compound  symmetry  case  measured  functional  volume [Å³ per atom]
MgCdSi2As4  I-4  -  -  GGA-PBEsol  23.6
ordered Mg0.2Cd0.8S  I-4  -  -  HSE  24.9
hexagonal La2O3  P-3m1  +0.75% uniaxial strain along [1-100]  unstrained La2O3 (Ia-3): volume 18.62 Å³/atom (diffraction)  r²SCAN  16.5
Rb2TlI3  Immm  -1.5% biaxial strain in the (001) plane  -  HSE  48.4
Ir4Mg3In5  P-43m  -  -  HISS  20.6
Mg2Cd2STe3  Pmm2  -  -  GGA-PBEsol  30.9
Ni-Cu-Ag compound NiCu3Ag2  P-3m1  +2% uniaxial strain parallel to [0001]  -  GGA-PBEsol  13.2
In-Pb compound InPb  Fddd  -  -  MACE-MPA-0 (machine-learned potential)  29.6
titanium nitride (Ti3N2)  R-3c  -  -  GGA-PBEsol  10.9
lead tin selenide (PbSnSe2)  P4/mmm  -  -  DFT-LDA  26.5
cesium lutetium sulfide (CsLuS2)  P63/mmc  -  -  GGA-PBEsol  26.6
BaSrAgAuO4  P-1  -  -  OFR2  16.4
hafnium tantalum titanium nitride (HfTa2Ti3N6)  P-6m2  -  -  optB86b-vdW  10.2
magnesium copper boride (MgCu3B)  Amm2  -  -  HSE  12.7
sodium barium tin oxide (Na2BaSnO4)  I-42m  -  -  r2SCAN+D3(BJ)  15.7
W-Cr compound W3Cr  Fm-3m  -  -  AM05  14.6
Sc2VPO8  I-4m2  -  -  SCAN+rVV10  11.1
ordered Na0.5K0.5F  R-3m  -  -  DFT-LDA  14.2
Ca2La2O2S3  C2/m  -  -  r²SCAN  23.4
Ca4TeSF4  C2/m  -  -  GGA-PBEsol  19.2
beryllium mercury zinc selenide (BeHg2Zn2Se5)  I-4m2  -2.4% uniaxial strain parallel to [100]  -  PET-OMAD-S+D3(BJ) (machine-learned potential)  22.5
CuInTe2  I-42d  -2% uniaxial strain along [100]  unstrained CuInTe2 (I-42d): volume 29.33 Å³/atom (diffraction)  HSE  30.4
FeGe  Pm-3m  -  FeGe (P213): volume 12.89 Å³/atom (diffraction)  r²SCAN  11.7
RuN2  Pnnm  +4.5% uniaxial strain along [001]  -  DFT-LDA  8.8